{"formula": "CrSeTe", "sg": "P3m1", "xc": "rev-vdW-DF2", "electronic density of states near the Fermi level (within about 0.4 eV) [states/eV per atom]": 0.530, "spin polarization near EF [%]": 55.91, "maximum site-projected spin moment [μ_B]": 2.587}
{"formula": "chalcopyrite AgGaS2", "sg": "I-42d", "case": "(110) surface, 6.1 Å film", "xc": "rSCAN", "electron affinity [eV]": 4.1}
{"formula": "Al2Ga3InN6", "sg": "Cm", "case": "neutral Al-on-Ga antisite (site 1 of 3), 36-site supercell", "xc": "PBEsol", "calculated largest energy gap near the Fermi level [eV]": 1.875, "calculated energy gap between occupied and unoccupied states [eV]": 1.875}
{"formula": "gray antimony (Sb)", "case": "(0001) face, film 14.7 angstroms in thickness", "xc": "LDA", "E_surf [J/m^2]": 0.4}
{"formula": "As4SeS", "sg": "P3m1", "case": "Br on the Se site (site 2 of 2), 1/6 substitution", "xc": "PBEsol", "remark": "doubtful: it includes the strain energy of another functional's geometry", "energy of substitution [eV]": -0.8}
{"formula": "MoB4", "sg": "Immm", "case": "neutral B monovacancy, 40-site supercell", "xc": "PBEsol", "average nearest-neighbor outward relaxation at the defect site [Å]": 0.089, "largest displacement magnitude among host-lattice atoms [Å]": 0.295}
{"formula": "NiPdSi", "sg": "P31m", "case": "neutral Si monovacancy (next to 6 Ni and 3 Pd), pure-element reservoirs, 27-atom supercell", "xc": "PBE", "ΔEf [eV]": 3.3}
{"formula": "Sb4SSeTe4", "sg": "Cm", "case": "freestanding sheet, 1L", "xc": "PBE0@PBE", "remark": "doubtful", "electron affinity [eV]": 4.2}
{"formula": "Pb2ZrTiO6", "sg": "Amm2", "case": "neutral O vacancy (next to 2 Ti), 30-atom cell", "xc": "PBE", "calculated largest energy gap near the Fermi level [eV]": 1.179, "calculated energy gap between occupied and unoccupied states [eV]": 0.798}
{"formula": "TaAs(110) surface", "sg": "I41md", "case": "film 4.9 angstroms in thickness", "xc": "PBEsol", "average nearest-neighbor distance ⟨dNN⟩ [Å]": 2.581, "extent of the slab's atomic coordinates along the surface normal [Å]": 4.021, "shortest interatomic distance [Å]": 2.556}
{"formula": "GaAlN2", "sg": "Pm", "case": "neutral Ga-on-Al antisite (site 2 of 4), 32-atom cell", "xc": "PBEsol", "average nearest-neighbor outward relaxation at the defect site [Å]": 0.045, "largest displacement magnitude among host-lattice atoms [Å]": 0.051}
{"formula": "Zr2SiGeO8", "sg": "C2", "case": "neutral Zr monovacancy (site 2 of 2), 24-site supercell", "xc": "r2SCAN", "net spin magnetic moment per cell [μ_B]": 4.001, "maximum site-projected spin moment [μ_B]": 0.645}
{"formula": "Co3Ru2Si5", "sg": "P4/mmm", "xc": "r2SCAN", "electronic density of states near the Fermi level (within about 0.2 eV) [states/eV per atom]": 0.437}
{"formula": "L12 AuAg3", "sg": "Pm-3m", "xc": "PET-OMAD-S (machine-learned potential)", "bulk modulus K [GPa]": 123}
{"formula": "C15 V2Zr", "case": "Ta on the vanadium site, 1/16 substitution", "xc": "r2SCAN", "remark": "doubtful: the cells may differ in a second way, such as a distortion that only some of them made, so their differences needn't come from the stated change", "electronic density of states near the Fermi level (within about 0.4 eV) [states/eV per atom]": 1.629}
{"formula": "rutile MgF2(100) surface", "sg": "P42/mnm", "case": "film 6.9 angstroms in thickness", "xc": "HSE06@PBE", "electron affinity [eV]": 2.6}
{"formula": "NaKH2S2", "sg": "Pm", "xc": "PBE", "calculated energy gap [eV]": 2.9}
{"formula": "Al4PAs3", "sg": "Amm2", "case": "neutral Al monovacancy (next to 3 As and 1 P), 32-site supercell", "xc": "PBE+D3(BJ)", "remark": "doubtful", "net spin magnetic moment per cell [μ_B]": 0.480, "maximum site-projected spin moment [μ_B]": 0.119}
{"formula": "AlGa3SrBa(11-20) surface", "sg": "P3m1", "case": "film 4.4 angstroms in thickness", "xc": "PBEsol", "E_surf [J/m^2]": 0.8}
{"formula": "AgCoV", "sg": "Imm2", "xc": "PBE", "remark": "doubtful", "E_form [eV/atom]": 0.2}
{"formula": "Mn4Sb3As", "sg": "P-6m2", "xc": "PBE", "ρ_calc [g/cm^3]": 7.088, "average nearest-neighbor distance ⟨dNN⟩ [Å]": 2.677, "lattice constant a [Å]": 3.992, "unit-cell edge length c [Å]": 11.20, "mean interatomic distance between antimony and its 6 nearest neighbouring atoms [Å]": 2.713, "mean interatomic distance between arsenic and its 6 nearest neighbouring atoms [Å]": 2.649}
{"formula": "Al4RuOs(110) surface", "sg": "C2/m", "case": "film 8.8 angstroms in thickness", "xc": "LDA", "work function φ [eV]": 4.5}
{"formula": "alpha-SnSe", "sg": "Pnma", "case": "sheet, 2 layers", "xc": "HSE06@PBE", "calculated energy gap [eV]": 1.3, "measured": "SnSe (alpha phase monolayer, staggered black-phosphorus type, Pnma): band gap = 2.12 eV (monolayer, film, 4.2 K, scanning tunneling spectroscopy)"}
{"formula": "CaGe", "sg": "Cmcm", "xc": "LDA", "lattice constant a [Å]": 4.427, "b [Å]": 10.59, "unit-cell edge length c [Å]": 3.931, "ρ_calc [g/cm^3]": 4.062, "average nearest-neighbor distance ⟨dNN⟩ [Å]": 2.787, "shortest interatomic distance [Å]": 2.543, "measured": "a = 4.57, b = 10.832, c = 3.998 Å (single crystal, 200 K, single-crystal X-ray diffraction, on the paper's own axes)"}